{"formula": "Co6 Pd1", "sg": "C2/m, monoclinic", "xc": "PBEsol", "electronic DOS in a window of about ±0.2 eV centered on the Fermi energy [states/eV per atom]": 1.029, "spin polarisation near the Fermi level [%]": -74.31, "max. atomic spin moment m_s [μB]": 1.802}
{"formula": "rock-salt calcium telluride", "xc": "PBEsol+D3(BJ)", "highest phonon frequency at q = 0 for the cell used in the calculation [1/cm]": 189.6}
{"formula": "Mn1 Ni2", "case": "(110)-oriented film, about 8 Å thick", "xc": "PBEsol", "net spin moment [μB per atom]": 1.61}
{"formula": "TiSiC2", "sg": "P3m1", "case": "(11-20) surface, 4.9 Å film", "xc": "HSE06", "calculated smallest direct gap [eV]": 1.315}
{"formula": "Sc2AlN3", "sg": "C2/m", "xc": "MACE-MPA-0 (machine-learned potential)", "ΔH_f [eV per atom]": -1.62}
{"formula": "C40 HfSn2", "case": "Ti_Hf defect, 11.1% Ti", "xc": "PBEsol", "electronic DOS in a window of about ±0.4 eV centered on the Fermi energy [states/eV per atom]": 0.419}
{"formula": "In1 O4 Sc1 Zn1", "sg": "Imma, orthorhombic", "case": "Mn_Sc defect, 1 in 4", "xc": "PBE0", "calculated highest occupied to lowest unoccupied eigenvalue gap [eV]": 2.849, "total magnetization of the cell [μB]": 4, "max. atomic spin moment m_s [μB]": 3.801}
{"formula": "ordered Ga0.75In0.25N", "sg": "Cm, monoclinic", "case": "(010) facet, 5.0 Å film", "xc": "HSE06@PBE", "ionization potential (IP) [eV]": 6.25}
{"formula": "ordered AlP0.5Sb0.5", "sg": "Cm, monoclinic", "case": "(010) facet, 8.3 Å film", "xc": "LDA", "remark": "doubtful: it includes the strain energy of another functional's geometry", "specific surface energy [J m-2]": 0.81}
{"formula": "Si6 Ta1 W2", "sg": "C2/m, monoclinic", "case": "neutral V_W defect, 27-atom cell", "xc": "AM05", "electronic DOS in a window of about ±0.4 eV centered on the Fermi energy [states/eV per atom]": 0.262}
{"formula": "Al1 Cu3", "sg": "Pmmn, orthorhombic", "case": "(100) facet, 6.3 Å film", "xc": "LDA", "electronic DOS in a window of about ±0.2 eV centered on the Fermi energy [states/eV per atom]": 0.427}
{"formula": "Ga2NAs", "sg": "P3m1", "case": "(11-20) surface, 3.6 Å film", "xc": "PW91", "electron affinity (EA) [eV]": 3.17}
{"formula": "perovskite KNiF3", "sg": "Pm-3m", "case": "neutral F vacancy, 40-atom cell", "xc": "PBE", "remark": "doubtful: the cell isn't fully relaxed", "total magnetization of the cell [μB]": 1, "max. atomic spin moment m_s [μB]": 1.568}
{"formula": "Al1 As1 P1 Tl1", "sg": "P3m1, trigonal", "case": "(11-20) facet, 6.2 Å film", "xc": "PBE0@PBE", "calculated energy gap [eV]": 2.02}
{"formula": "Ga1 Se1 Te1 Tl1", "sg": "P6_3mc, hexagonal", "case": "two-dimensional structure, 2 layers", "xc": "PBE+D3(BJ)", "cleaving energy [J m-2]": 0.33}
{"formula": "alpha-titanium trichloride", "case": "two-dimensional structure, 2 layers", "xc": "PBE+D3(BJ)", "net spin moment [μB per atom]": 0.25}
{"formula": "Mo1 N2 Ti3", "sg": "Imm2, orthorhombic", "xc": "PBEsol", "ΔH_f [eV per atom]": -1.22}
{"formula": "Co2 Si2 Ti1 V1", "sg": "P2_1/m, monoclinic", "case": "(010) facet, 7.3 Å film", "xc": "PBEsol", "electronic DOS in a window of about ±0.2 eV centered on the Fermi energy [states/eV per atom]": 1.210}
{"formula": "Cd4SeS3", "sg": "P-43m", "xc": "PBEsol", "D_calc [g/cc]": 5.060, "mean NN distance [Å]": 2.544, "lattice parameter a [Å]": 5.897, "mean bond length at the S site for 4-fold coordination [Å]": 2.533, "mean bond length at the Se site for 4-fold coordination [Å]": 2.615}
{"formula": "Mg2 O8 Sn3", "sg": "P6_3mc, hexagonal", "case": "Li_Mg defect (6-fold site), 1 in 4", "xc": "r2SCAN", "lattice parameter a [Å]": 6.274, "cell parameter along the c axis [Å]": 9.285, "mean dopant–neighbour distance over the 6 closest atoms [Å]": 2.189, "lattice volume change on a per-atom basis [%]": 0.424}
{"formula": "L12 Pd3Au", "xc": "rev-vdW-DF2", "calculated energy gap [eV]": 0.00}
{"formula": "C1 N1 Ti2", "sg": "R-3m, rhombohedral", "case": "(11-20) facet, 9.0 Å film", "xc": "PBEsol", "vacuum work function [eV]": 3.71}
{"formula": "CoAl", "sg": "P4/mmm", "case": "Ge substituting for Al, under -0.5% of biaxial strain in the (001) plane, 1 in 16", "xc": "PBE", "lattice parameter a [Å]": 2.837, "cell parameter along the c axis [Å]": 2.876, "mean dopant–neighbour distance over the 8 closest atoms [Å]": 2.446, "lattice volume change on a per-atom basis [%]": 0.378}
{"formula": "Co1 Cu1", "sg": "P6_3/mmc, hexagonal", "xc": "PBE", "ΔH_f [eV per atom]": 0.15}
{"formula": "fluorite ceria", "xc": "RPBE", "volume [A^3/atom]": 13.9, "experiment": "volume = 13.18 Å³/atom (298 K, diffraction)"}
{"formula": "AlGa3P4", "sg": "P-43m", "xc": "PBE", "volume [A^3/atom]": 21.0}
{"formula": "face-centered cubic cobalt", "case": "(110) facet, 7.5 Å film", "xc": "PBE", "electronic DOS in a window of about ±0.2 eV centered on the Fermi energy [states/eV per atom]": 1.122, "spin polarisation near the Fermi level [%]": -75.04, "max. atomic spin moment m_s [μB]": 1.826}
{"formula": "As2 Ga3 Sb1", "sg": "P3m1, trigonal", "xc": "PBE+D3(BJ)", "remark": "doubtful: it includes the strain energy of another functional's geometry", "ΔH_f [eV per atom]": -0.22}
{"formula": "ordered Li2CdSi0.5Ge0.5O4", "sg": "Pm, monoclinic", "case": "neutral V_Cd defect (site 1 of 2), 32-atom cell, from the pure elements", "xc": "PBEsol", "E_f [eV]": 5.35}
{"formula": "Hf1 N3 Zr2", "sg": "I4/mmm, tetragonal", "case": "(001) facet, 6.9 Å film", "xc": "PBEsol", "remark": "doubtful: it includes the strain energy of another functional's geometry", "specific surface energy [J m-2]": 1.67}
{"formula": "PdSeS", "sg": "P21/c", "case": "(010) surface, 5.7 Å film", "xc": "vdW-DF2", "electron affinity (EA) [eV]": 4.92}
{"formula": "F1 Ni1 V1", "sg": "R3m, rhombohedral", "xc": "PBE", "volume [A^3/atom]": 11.7}